Ti2CN [R-3m, no. 166], neutral Vac_C, 32-atom cell
functional: PBEsol
density of states within about 0.4 eV of the Fermi energy: 0.320 states/eV per atom

Zr3N4 [I-43d, no. 220], neutral Vac_Zr, 28-atom cell, N-rich
functional: PBEsol
E_form: 7.97 eV

Fe2Co5, (100)-oriented film, about 8 Å thick ({310} on the underlying cubic axes), with Ru for the outermost Fe
functional: PBE
avg. NN distance rNN: 2.436 angstrom
vertical height h between the lowest and highest atoms: 7.071 angstrom
nearest-neighbour separation between a substitutional atom and the host film: 2.532 angstrom

ZnHgTe2(11-20) slab [R3m, no. 160], 11.3 Å film
functional: PBEsol+U
remark: doubtful: it includes the strain energy of another functional's geometry
surface energy: 0.22 J/m^2

Pt3PdGe2Si2 [Pm], neutral Ge-on-Pd antisite, 32-atom cell, from the pure elements
functional: PBEsol
E_form: 2.77 eV

K4Se5S [Cm]
functional: PBE+D4
remark: doubtful: it includes the strain energy of another functional's geometry
formation energy per atom: -0.75 eV per atom

ZnSe
functional: PET-OMat-S+D3(BJ) (machine-learned potential)
formation energy per atom: -0.66 eV per atom
lab value: formation enthalpy = -0.8499 eV/atom (experimental value from handbooks)

rocksalt YSb(110) slab [Fm-3m, no. 225], 13.0 Å film
functional: rev-vdW-DF2
work function Φ: 4.18 eV

β-LiAl
functional: PBE
unit-cell edge length a: 6.356 angstrom
D_calc: 1.755 g cm⁻³
avg. NN distance rNN: 2.752 angstrom
shortest nearest-neighbor distance: 2.752 angstrom
lab value: a = 6.37 Å (δ, cubic), density = 1.725 g/cm³ (δ, cubic)

2H-NbS2, atomically thin sheet, 5 layers
functional: LDA
work function Φ: 6.33 eV

BaTe, (110)-oriented film, about 10 Å thick, with Pb for the outermost Ba
functional: r²SCAN+rVV10
electron affinity (EA): 4.52 eV

CrB4(110) slab [Immm, no. 71], 9.7 Å film
functional: PBEsol
remark: doubtful
work function Φ: 5.33 eV

hcp Ru [P63/mmc], (0001) surface, 6.4 Å film
functional: EAM (force field)
surface energy: 3.03 J/m^2

WO2, P substituting for O in a sheet, 12.5% P
functional: r2SCAN
vertical height h between the lowest and highest atoms: 2.927 angstrom
mean distance between the dopant and its 3 nearest neighbours: 2.412 angstrom
relative change in area per atom: 4.442 %

Si4GeC3 [P-43m, no. 215]
functional: optB88-vdW
remark: doubtful
density of states within about 0.4 eV of the Fermi energy: 0.080 states/eV per atom

GeSiO4(110) slab [C222_1, no. 20], 10.0 Å film
functional: PBEsol
calculated lowest direct band-gap energy E_dir: 3.862 eV